compound; space group; case; method; result; experiment
InAl3B2N6; P3m1, trigonal; -; HSE06; calculated E_gap 2.0 eV; -
Pb4SiC3; P3m1, trigonal; pressurized to 2 GPa; rev-vdW-DF2; volumetric change -4.063 %; -
MgNb2O6; P21212; -; HSE06@PBE; calculated E_gap 4.9 eV; MgNb2O6 (Pbcn): optical gap 4.2 eV (single crystal, 15 K, optical absorption edge)
Cu2InAlTe4; I-4, tetragonal; -2.4% axial strain in the [110] direction; LDA; hole effective mass (harmonic mean over directions) 0.113 m_0; -
Sb2Se3; -; ultrathin sheet, uniaxial ε = +4% along the shortest lattice translation; PBEsol; conduction-band effective mass 0.11 m_0; -
TiCuAl; I4mm, tetragonal; -; PET-OMat-S (machine-learned potential); E_f -0.3 eV atom⁻¹; -
Al2B4N5P; Cm, monoclinic; pressurized to 1.5 GPa; LDA; mean atomic volume 11 Å^3/atom; -
Ni2GeSi; P21; +0.5% biaxial strain in the (001) plane; PBEsol; mean atomic volume 12 Å^3/atom; -
ordered AlSe0.5S0.5; P-6m2, hexagonal; -; PET-OMAD-S+D3(BJ) (machine-learned potential); mean atomic volume 22 Å^3/atom; -
KTlBr2; P-3m1, trigonal; -; RPBE; mean atomic volume 42 Å^3/atom; -
Li4H4SeSO10; P1; +1% uniaxial strain along [100]; PBEsol; mean atomic volume 11 Å^3/atom; -
half-Heusler MnCoSb; F-43m; -; PBEsol; magnetic moment per atom 1.0 μB per atom; saturation moment per atom 1.33 μB (C1b)
Sr3HfSnO7; I4mm; -; SevenNet-l3i5 (machine-learned potential); mean atomic volume 15 Å^3/atom; -
ZrSi2C3; I-4m2, tetragonal; -; PET-OMat-S (machine-learned potential); mean atomic volume 12 Å^3/atom; -
BeGa2P2S; P-6m2, hexagonal; -; PBE; E_f 0.0 eV atom⁻¹; -
CuInW2O8; P2; +2% uniaxial strain along [001]; PBE; mean atomic volume 12 Å^3/atom; unstrained CuInW2O8 (C2/c): volume 11.68 Å³/atom (diffraction)